First-principles data

Formula, Symmetry, Case, measured, Method, Remark, Result
CSi3O8, No. 65, -, -, GW (G0W0 from PBEsol), -, calculated energy gap 3.97 eV
W2Mo2SSe7, No. 6, "biaxial ε∥ = +4.5%, (001) plane", -, r2SCAN+D3(BJ), -, electron band mass 0.52 m_e
CdHgSnTe4, No. 82, -, -, PBE0, -, calculated energy gap 1.47 eV
MgHgZnS3, No. 156, "-2.4% (0001) biaxial strain, out-of-plane dimension fixed", -, PW91, -, calculated energy gap 0.99 eV
ThCoPb, No. 189, -, -, r2SCAN, -, a-axis length 7.499 angstrom; cell parameter along the c axis 4.051 angstrom; crystallographic density Dx 12.58 g cm⁻³; mean NN distance 2.881 angstrom
Cd4Mg2SeS5, No. 156, -, -, MACE-MPA-0+D3(BJ) (machine-learned potential), -, incompressibility 56 GPa
MnCrB7C, No. 6, -, -, r2SCAN, -, total magnetic moment per atom 0.07 Bohr magnetons per atom
TaNbC2, P-6m2, P-6m2 order with 62% unlike pairs, -, PET-OMAD-S (machine-learned potential), -, formation energy from the elements -0.26 eV atom⁻¹
Sc2InGaO6, No. 146, "biaxial ε∥ = +1.5%, (0001) plane", -, LDA, -, energy relative to the unstrained structure 5.713 meV atom⁻¹; half-trace of the in-plane stress tensor (compression negative) 5.413 GPa
RuO2 (ruthenium oxide), No. 205, -, RuO2 (P42/mnm): volume = 10.46 Å³/atom (diffraction), PBEsol, -, mean atomic volume 9.3 Å^3/atom
W2MoSi6, No. 12, "biaxial ε∥ = +0.5%, (010) plane", -, MACE-MPA-0 (machine-learned potential), -, lowest zone-centre optic mode frequency (negative when imaginary) 117.0 1/cm
InGaS2, No. 187, -, -, HSE06@PBE, -, calculated minimum direct band gap 1.812 eV
RbKS3, No. 36, +3% axial strain along [001] at fixed cross-section, -, PBEsol, -, "energy relative to the unstrained structure 1.345 meV atom⁻¹; uniaxial stress (+ tensile, − compressive) 0.574 GPa"
NbWS3Se, No. 12, "biaxial ε∥ = -0.75%, (100) plane", -, PBE+D3(BJ), -, energy relative to the unstrained structure 1.753 meV atom⁻¹; half-trace of the in-plane stress tensor (compression negative) -1.784 GPa
TiWCN, No. 160, -, -, PBE, -, formation energy from the elements -0.68 eV atom⁻¹
Hf2ZrTiN4, No. 65, -, -, PBE, -, density of states N(E) averaged over approximately EF ± 0.2 eV 0.364 states/eV per atom
LiCo6P4, P-6m2, -, -, PBE, -, a-axis length 6.535 angstrom; cell parameter along the c axis 3.330 angstrom; crystallographic density Dx 6.532 g cm⁻³; mean NN distance 2.259 angstrom
CuAu-ordered Ga2AsSb, P-4m2, -1% uniaxial strain along [001], -, PBE, -, a-axis length 4.249 angstrom; cell parameter along the c axis 5.927 angstrom; crystallographic density Dx 5.216 g cm⁻³; mean NN distance 2.563 angstrom; minimum distance from Sb to its nearest neighbors 2.649 angstrom; distance from antimony to the furthest atom in its first coordination sphere 2.649 angstrom
YGaAl2N4, No. 47, cell parameters taken from YScAl2N4, -, PBEsol, -, mean NN distance 2.151 angstrom; mean distance d_avg of the 6 nearest atoms from the Ga site 2.145 angstrom
Cs3YBr6, No. 225, -, -, LDA, doubtful, hole effective mass mh* harmonically averaged over directions 2.086 m_e
NaCl-type hafnium monocarbide, -, -, -, PBEsol, -, density of states N(E) averaged over approximately EF ± 0.2 eV 0.144 states/eV per atom; direction-averaged Drude plasma frequency 3.538 eV; direction-averaged ρλ 27.20 10⁻¹⁶ Ω m²
Si7C, No. 215, "biaxial ε∥ = +0.8%, (111) plane", -, PBEsol, -, mean atomic volume 17.4 Å^3/atom
Mg3NiSi2O8, No. 26, -, -, PBEsol, -, formation energy from the elements -2.58 eV atom⁻¹
KNbO3 (potassium niobium oxide), No. 221, "biaxial ε∥ = +2.25%, (001) plane", -, PBEsol, -, energy relative to the unstrained structure 17.29 meV atom⁻¹; half-trace of the in-plane stress tensor (compression negative) 9.231 GPa